Computed values

Within DFT (r2SCAN), C18H12P4 (P-1) (at 1 GPa) is found to have a calculated direct gap E_g,dir of 0.888 eV. Within vdW-DF-cx, ZnIn3AsTe4 (P1) is found to have a calculated direct gap E_g,dir of 0.625 eV. MgGeS₃ (Pnma) was studied in evGW@r2SCAN, where its calculated direct gap E_g,dir equals 1.224 eV and its median photon energy hν for optical transitions equals 4.285 eV. C₅H₄N₂O₃S₂ (P1̄) ((001) in-plane biaxial strain of -1.2%) was studied in DFT (r2SCAN), where its calculated direct gap E_g,dir equals 2.518 eV. Within mBEEF, BeCu₂SiTe₄ (I4̄2m) is found to have a calculated direct gap E_g,dir of 0.680 eV. Zn2Hg3S2Te3 (Cm) was studied in B3PW91, where its calculated direct gap E_g,dir equals 0.565 eV. hafnium triselenide (P2₁/m) (uniaxially strained by +1.5% along [010], zero transverse strain) was studied in mBEEF, where its calculated direct gap E_g,dir equals 1.136 eV. Within HSE06+D3(BJ), ordered In₀.₇₅Ga₀.₂₅S (Cm) ((100) in-plane biaxial strain of -1%) is found to have a calculated direct gap E_g,dir of 1.963 eV. Within hybrid DFT (HSE06), carbon ditelluride (Pa3̄) (at 2 gigapascals) is found to have a calculated direct gap E_g,dir of 1.444 eV. YSc₂AlN₄ (Cm) was studied in hybrid DFT (HSE06), where its calculated direct gap E_g,dir equals 2.433 eV. Within RS-DDH, H₂InCl₅ (P1) is found to have a calculated direct gap E_g,dir of 6.983 eV. In experiments on PbI2 (P-3m1), the band gap is 2.55 eV. Within evGW@r2SCAN, lead(II) iodide (Pnma) is found to have a calculated direct gap E_g,dir of 3.524 eV. ordered In₀.₂Al₀.₈P₀.₂Sb₀.₈ (I4̄) (at 1 gigapascals) was studied in DFT (r2SCAN), where its calculated direct gap E_g,dir equals 1.783 eV. In experiments on SrHgGeSe4 (Ama2), the optical gap is 2.42 eV (at an unstated temperature). SrHgGeSe₄ (Ama2) was studied in DD-RSH-CAM, where its calculated direct gap E_g,dir equals 2.377 eV. SbSe₂ (C2/m) ((001) in-plane biaxial strain of +1%) was studied in MS1, where its calculated direct gap E_g,dir equals 0.974 eV. Within DD-RSH-CAM, RbMg₄As₃ (P4/mmm) is found to have a calculated direct gap E_g,dir of 2.211 eV.